Formula & Symmetry & System & Functional & Volume [Å³/atom] & experimental value \\
\hline
AuAg3 & I4/mmm & -2% biaxial strain in the (001) plane & r2SCAN & 17 & - \\
Hf$_2$In$_2$N & R$\bar{3}$m, No. 166 & - & PBEsol & 18 & - \\
RbHgBiCl$_6$ & P312, No. 149 & - & PBEsol & 33 & - \\
NbPt$_2$ & I4/mmm, No. 139 & - & r2SCAN & 16 & NbPt2 (Immm): volume 15.60 Å³/atom (diffraction) \\